Crystal, Symmetry, Case, Theory, Remark, Result, lab value
Na2MnTcO4, P2/m, -, r2SCAN+U, the magnetic order is undecided, net spin moment 0.00 μ_B/atom, -
bcc Nb (321) surface, -, -, DFT-r2SCAN, -, γ_surf 2.42 J m-2, "Nb (Im-3m): mean surface energy = 2.1 J/m² (high temperature, near melting point)"
LiMnPO4, Cmcm, element: Mn, PBEsol+U+V (U and V by linear response), -, Eg (PBEsol+U+V) 4.29 eV, -
cubic BaF2, Fm-3m, -, "PBEsol ΔSCF, scaled to measurement", -, lowest Ce³⁺ 4f–5d absorption energy 4.19 eV; Ce³⁺ 5d → 4f emission band position 4.10 eV, -
LaMn2GeN, Cmcm, -, DFT-r2SCAN, -, enthalpy of formation -0.89 eV atom⁻¹, -
tetragonal CuI, -, -, r2SCAN+rVV10, -, theoretical bandgap energy 2.01 eV, "CuI (zincblende, F-43m): band gap = 3.1 eV"
HfAuIn, F-43m, -, DFT-PBEsol, -, mean atomic volume 21.8 Å3/atom, -
BaMnO2, R-3m, -, r2SCAN+U, -, theoretical bandgap energy 2.01 eV, -
NaRh2OsO6, C2/m, -, DFT-r2SCAN, -, mean atomic volume 13.3 Å3/atom, -
Ge2TeSe, P63mc, -, r2SCAN+D4, -, net spin moment 0.00 μ_B/atom, -
K4SrU3O12, Im-3m, -, r2SCAN+rVV10, -, mean atomic volume 16.3 Å3/atom, volume = 16.23 Å³/atom (diffraction)
Ta3IrB4, Pmmm, -, DFT-PBE, -, net spin moment 0.00 μ_B/atom, -
CdFeF4, P2/c, -, r2SCAN+U, -, crystallographic density Dx 5.10 g/cm^3; ΔE vs. competing phases 36 meV/atom, -
C4H8PO4N3, P1, -, r2SCAN+D4, -, enthalpy of formation -0.69 eV atom⁻¹, -
CuNbO3, C2/m, -, DFT-r2SCAN, -, net spin moment 0.00 μ_B/atom, -
TaAl2, P6/mmm, -, DFT-r2SCAN, -, enthalpy of formation -0.17 eV atom⁻¹, -